Simulation summary

When cubic MgAu (Pm-3m) (in the unit cell of LiAu) is calculated with RPBE (remark: doubtful), the mean Fermi velocity is 13.59 10⁵ m/s.
When BaCaTi2O6 (P4/mmm) is calculated with r2SCANh, the calculated smallest direct gap is 3.152 eV.
When GaInO3 (R-3) is calculated with SCAN, the calculated band gap is 2.34 eV. As measured, GaInO3 (β-Ga2O3 type, C2/m) has a band gap of 3.3 eV (approximate).
We ran HSE06@PBE on rhombohedral BiAlO3 (R3m) (biaxially strained by -2.4% in the (0001) plane) and found that its calculated smallest direct gap is 3.990 eV.
When La4HfZr2O12 (R-3) (-1% uniaxial strain along [11-20]) is calculated with DFT-PBE, the electron effective mass is 1.32 electron masses.
We ran DFT-r2SCAN on a sheet of BiSbTe3 (+3% biaxial strain in its plane) and found that its calculated smallest direct gap is 1.137 eV.
We ran PET-OMat-S (machine-learned potential) on orthorhombic Fe2OF3 (Cmcm) (biaxially strained by -1% in the (001) plane) (remark: not the ground state) and found that its energy relative to the unstrained cell is 1.241 meV/atom and its mean in-plane stress, positive in tension is -1.663 GPa.
When α-TeO2 is calculated with DFT-r2SCAN (remark: doubtful: it includes the strain energy of another functional's geometry), the energy relative to the P41212 structure is 0.03 meV/atom.
We ran DFT-PBEsol on GaSb (P4/mmm) (remark: doubtful: the k-mesh, or the interpolation on it, may be too coarse) and found that its volume is 23.1 Å³ per atom.
We ran PBE+D3(BJ) on monoclinic Sn5O6 (P21/c) (uniaxially strained by +2% along [001], zero transverse strain) and found that its mean distance to the nearest neighbour is 2.099 Å, its shortest distance from Sn to its first shell of neighbours is 2.096 Å and its longest distance from Sn to its first shell of neighbours is 2.156 Å.
When rhombohedral AlIn2GaO6 (R3) is calculated with MACE-MPA-0 (machine-learned potential), the elastic constant C44 is 72.90 GPa, the Poisson's ratio (Hill average) is 0.291, the longitudinal speed of sound in a polycrystal is 6.582 km/s, the transverse speed of sound in a polycrystal is 3.571 km/s and the elastic Debye temperature is 533.4 K.
We ran DFT-PBE on BaCaPI (Pmm2) (remark: doubtful) and found that its hole mass (harmonic mean over directions) is 1.126 m_e.
We ran DFT-PBE on cubic CeYAl4 (F-43m) and found that its volume is 20.7 Å³ per atom.
We ran DFT-PBE on Na2ClI (R-3m) and found that its calculated band gap is 3.13 eV.
We ran HSE06@PBE on a free-standing 2D crystal of SrBi2O4 (under an in-plane biaxial strain of -0.75%) and found that its calculated smallest direct gap is 4.255 eV.
We ran DFT-PBEsol on hexagonal LaCu2 (P6/mmm) (3 GPa) and found that its volume is 18.8 Å³ per atom. Experimentally, LaCu2 (P6/mmm) at ambient pressure has a volume of 20.76 Å³/atom (diffraction).
We ran DFT-PBE on a free-standing 2D crystal of InSbTe3 (in the unit cell of BiSbTe3) (remark: doubtful) and found that its electron affinity is 4.62 eV.
When TaMn3Zn4 (Cmmm) (-1.5% biaxial strain in the (100) plane) is calculated with DFT-PBEsol, the density of states within about 0.2 eV of the Fermi level is 0.667 states/eV per atom, the spin polarisation near the Fermi level is -12.10 %, the largest spin moment on one atom is 2.889 μB, the energy relative to the unstrained cell is 1.971 meV/atom and the mean in-plane stress, positive in tension is -1.567 GPa.
When half-Heusler TmNiBi is calculated with DFT-r2SCAN, the calculated band gap is 0.00 eV.
When SnSiO4 (R-3m) is calculated with SevenNet-l3i5 (machine-learned potential), the lowest optical phonon at the zone centre (negative if imaginary) is -116.1 cm⁻¹.
We ran GFN1-xTB (tight binding) on δ-TiN (+3% shear, axes [001] and [110]) and found that its energy relative to the unstrained cell is 2.674 meV/atom and its shear stress is 3.085 GPa.
We ran DFT-PBE on wurtzite ZnO (P63mc) (remark: doubtful) and found that its static dielectric constant is 11.1. Experimentally, it has a static permittivity of 9 (wurtzite).
When tetragonal HfTi3O8 (P-42m) is calculated with DFT-HSE06, the calculated smallest direct gap is 4.188 eV.
We ran DFT-PBEsol on orthorhombic HfTa2NbO8 (Imm2) and found that its volume is 11.9 Å³ per atom.
We ran MACE-MPA-0 (machine-learned potential) on tetragonal Sn2CGe (P-4m2) and found that its formation energy is 0.50 eV per atom.
We ran PET-MAD-S 1.6 (machine-learned potential) on Sc2F3Cl3 (P-6m2) and found that its formation energy is -2.75 eV per atom.
When hexagonal Hf6CoBi2 (P-62m) is calculated with MS2, the density of states within about 0.2 eV of the Fermi level is 0.629 states/eV per atom.
When WMoS2Se2 (P-6m2) is calculated with GFN1-xTB (tight binding) (remark: doubtful: it relaxed to a cell whose proportions differ from the given one's by over 8%), the calculated band gap is 0.52 eV. In experiments on WMoS2Se2 (alloy, P63/mmc), the optical gap is 1.74 eV (nanostructure, UV-Vis absorbance).
We ran DFT-PBE on Zr3Ti2O10 (I4/mmm) (at 1.5 GPa) and found that its change in volume is -0.623 %.
When hexagonal NbSSe (P63mc) is calculated with DFT (LDA), the volume is 19.6 Å³ per atom.
When K2Zn3P2Br2 (Ima2) is calculated with DFT-PBE, the formation energy is -0.74 eV per atom.
We ran DFT-PBEsol on orthorhombic FeGe2 (Fmmm) (biaxially strained by +1% in the (001) plane) and found that its volume is 14.0 Å³ per atom.